First-principles data

| compound | space group | case | method | remark | result | measured |
|---|---|---|---|---|---|---|
| Ca3TeO6 | P21/c | - | PBEsol | - | E_form -2.47 eV atom⁻¹ | - |
| PdIn2 | No. 225 | - | r2SCAN | - | mass density 8.54 g/cm^3; energy relative to the most stable decomposition products 9 meV/atom; energy of cohesion 3.45 eV atom⁻¹; total DOS at the Fermi energy 0.37 per eV per atom | - |
| Ni2ZrSb | No. 225 | (111)-oriented surface, without spin polarization | PBE | - | surface energy σ 0.99 J m⁻² | - |
| AcNi4In | Cmmm | - | r2SCAN | - | magnetization M 0.00 Bohr magnetons per atom | - |
| cation-first ZnTe-on-GaInAs2 heterojunction at a strain of +0.25% | - | - | Our DFT code (r2SCAN) | positive if it keeps its carrier in the second material | ΔE_v 0.220 eV; conduction-band discontinuity ΔE_C 1.20 eV | - |
| perovskite SrGeO3 | - | - | r2SCAN | - | mass density 6.29 g/cm^3; energy relative to the most stable decomposition products 84 meV/atom; energy of cohesion 5.28 eV atom⁻¹ | SrGeO3 (triclinic, P-1): density = 4.47 g/cm³ (direct density measurement) |
| BiCdO2I | Amm2 | - | an optimally tuned hybrid (PBE-based) | - | optimally tuned α_SR 36.7 %; spread Ω of the Wannier function used in the optimal tuning 3.14 Å² | - |
| contact with 3 atomic layers of ZnS sandwiched between Ti and GaP(110) | - | - | PBEsol | - | log₁₀(midgap DOS) 13.08 per eV and cm² | - |
| LuRhPo | F-43m | - | r2SCAN+rVV10 | - | volume 23.1 Å^3/atom | - |
| BaTiO3 | Amm2 | - | HSE06 | - | theoretical E_g 3.65 eV | BaTiO3 (perovskite, P4mm): band gap = 3.3 eV (approximate) |
| LaZrTaO6 | No. 149 | - | a hybrid's calculation of manganese's light (HSE06 ΔSCF on r2SCAN+U's structure, scaled to measurement) | - | Mn⁴⁺ ²E emission energy 1.86 eV | - |
| Ba3Ca2Si2N6 | No. 15 | - | r2SCAN | - | volume 17.2 Å^3/atom | - |
| hcp Cd | No. 194 | - | r2SCAN+rVV10 | - | magnetization M 0.00 Bohr magnetons per atom | - |
| TlZrTe2 | No. 160 | (01-15)-oriented surface | r2SCAN+rVV10 | - | surface energy σ 0.45 J m⁻² | - |
| CaRh2Si2 | No. 139 | (103)-oriented surface | r2SCAN | - | surface energy σ 1.44 J m⁻² | - |
| Rb2Pt3CdTl4 | No. 191 | - | r2SCAN | - | theoretical E_g 0.00 eV | - |
| RbTa3SnSb4 | No. 191 | (0001)-oriented surface, different surface termination | r2SCAN+rVV10 | - | surface energy σ 0.29 J m⁻² | - |
| HgCr2O7 | C2 | (001) surface, no spin | r2SCAN+rVV10 | - | surface energy σ 0.27 J m⁻² | - |
| Rb3Cu3Sb2 | No. 166 | (0001)-oriented surface | r2SCAN+rVV10 | - | depth of the valence band maximum below the vacuum level in semilocal DFT 2.85 eV; χ (semilocal DFT) 1.39 eV | - |
| AgAlSeS | I212121 | - | HSE06 | - | theoretical min. direct gap 2.78 eV | - |
| Rb2Cu9S6 | No. 3 | - | r2SCAN | - | magnetization M 0.00 Bohr magnetons per atom | - |
| H in Ir with 50 ppm Ti at 600 °C and −1.5 GPa | - | - | Our DFT code (LDA) | positive pressure is hydrostatic tension | diffusion barrier 0.520 eV; binding energy to the trapping centre 0.133 eV; log10(D_app [m²/s]) -9.660; decimal logarithm of the effective Sieverts solubility in mol·m⁻³·Pa^(−1/2) -4.31 | - |
| TlLaOF2 | P4/nmm | (001) surface | HSE06, with the vacuum from r2SCAN+rVV10 | - | ionisation potential at the HSE06 level 5.41 eV; EA (HSE06) 1.88 eV | - |
| Ge, doped with 10^20.64 cm⁻³ Ga, grown at 900 °C | - | - | VASP (PBEsol) | - | log10 hole carrier concentration (cm-3) 20.64; log10 of the solubility limit in cm⁻³ 20.96 | - |
| F (CN = 4) neighboring Ge and Sr (ZrO2 host, Δμ(O) = −1.7 eV) | - | - | HSE06 | Fermi level 2 eV below the conduction edge | formation energy 1.21 eV | - |
| Pt/Os(0001) under −2% strain at 285 °C | - | - | RPBE harmonic vibrations | - | stretching frequency ν(M–CO) at the on-top site 452 cm^-1 | - |
| Zn-doped CuI (10^16 cm⁻³) grown at 225 °C with an anion share of 0.7 | - | - | VASP (PBEsol with hybrid band edges) | - | log10 hole carrier concentration (cm-3) 18.65 | - |
| Zr3Al5Sn2 | No. 65 | (010)-oriented surface | r2SCAN | - | electron work function 4.15 eV | - |
| BaRu2P2 | No. 139 | - | PBE | - | mass density 6.64 g/cm^3; energy of cohesion 5.43 eV atom⁻¹; total DOS at the Fermi energy 0.34 per eV per atom | - |
| WS2, doped with 10^20.5 cm⁻³ Nb, grown at 1100 °C with anion share 0.8 and 10^−1.5 bar of hydrogen, annealed at 475 °C | - | - | VASP (PBEsol) | hydrogen from H2 or its compound with the anion, whichever gives it the lower chemical potential | log10 hole carrier concentration (cm-3) 20.50; acceptor transition level relative to the VBM 0.110 eV; log10 of the solubility limit in cm⁻³ 20.93; chemical potential excess over saturation -0.327 eV | - |
| LiInF4 | No. 60 | - | r2SCAN+rVV10 | - | volume 11.3 Å^3/atom | volume = 11.54 Å³/atom (diffraction) |
| Ra3Sc2O6 | No. 7 | - | r2SCAN | - | E_form -3.17 eV atom⁻¹ | - |